Calculated properties

Measurements on GeO2 (rutile, P42/mnm) find a band gap of 4.68 eV. Within GW (G₀W₀@PBEsol), tetragonal GeO<sub>2</sub> in #141 is found to have a computed E<sub>gap</sub> of 4.59 eV.
Within AM05, trigonal Ba<sub>3</sub>SrNb<sub>2</sub>O<sub>9</sub> in #164 is found to have a computed E<sub>gap</sub> of 2.99 eV.
In the lab, unstrained Se (P3121) shows a band gap of 1.8 eV (0 K). trigonal Se (under uniaxial strain of +2% in the [0001] direction) was studied in HSE06@PBE, where its computed E<sub>gap</sub> equals 0.76 eV.
Y2VPO8 in I-4m2 (-2% biaxial strain in the (001) plane) was studied in B3LYP, where its computed E<sub>gap</sub> equals 4.86 eV.
tetragonal ordered Ge<sub>0.9</sub>Si<sub>0.1</sub> in #119 was studied in HSE06, where its computed E<sub>gap</sub> equals 0.91 eV.
Within LAK, orthorhombic TiWO<sub>5</sub> in #25 (under uniaxial strain of +1.6% in the [010] direction) is found to have a computed E<sub>gap</sub> of 0.68 eV.
Within r²SCAN, orthorhombic HgTe<sub>5</sub> in #53 is found to have a computed E<sub>gap</sub> of 0.00 eV.
Within rev-vdW-DF2, monoclinic TaPtSe<sub>4</sub> in #10 (cell parameters taken from TaPtS<sub>4</sub>) is found to have a computed E<sub>gap</sub> of 0.00 eV.
Measurements on GaAlO3 (alloy, R-3c) find a band gap of 6.45 eV (film, XPS energy-loss onset). GaAlO3 in Cm (-3% biaxial strain in the (010) plane, other dimensions held) was studied in LDA, where its computed E<sub>gap</sub> equals 3.36 eV.
In experiments on Si0.5Ge0.5 (alloy, amorphous), the optical gap is 1.45 eV (film, hydrogenated a-Si,Ge:H, about 50 at.% Ge, glow discharge, Tauc plot). Within GGA-PBE, hexagonal ordered Si<sub>0.5</sub>Ge<sub>0.5</sub> in #186 (under +3% shear between [11-20] and [1-100]) is found to have a computed E<sub>gap</sub> of 0.00 eV.
Within BLYP, MgZr2N3Br in P4/mmm (on the lattice of MgZr2N3I) is found to have a computed E<sub>gap</sub> of 0.00 eV.
Within SCAN, Pd6GeSi2 in P-6 (+2% uniaxial strain along [0001]) is found to have a computed E<sub>gap</sub> of 0.00 eV.
Within rSCAN, anti-ThCr2Si2-type Er2BiO2 in I4/mmm (at 4 GPa) is found to have a computed E<sub>gap</sub> of 0.00 eV.
monoclinic SnGeSb<sub>2</sub>Te<sub>5</sub> in #8 (under biaxial strain of -1% in the (010) plane) was studied in HSE06, where its computed E<sub>gap</sub> equals 0.00 eV.
tetragonal ordered Hf<sub>0.5</sub>Zr<sub>0.5</sub>O<sub>2</sub> in #115 (under +2.4% shear between [001] and [110]) was studied in AM05, where its computed E<sub>gap</sub> equals 4.17 eV.
Within GGA-PBEsol, monoclinic Ba<sub>2</sub>LaTaO<sub>6</sub> in #12 (biaxially strained by +2% in the (001) plane, cell otherwise fixed) is found to have a computed E<sub>gap</sub> of 3.53 eV.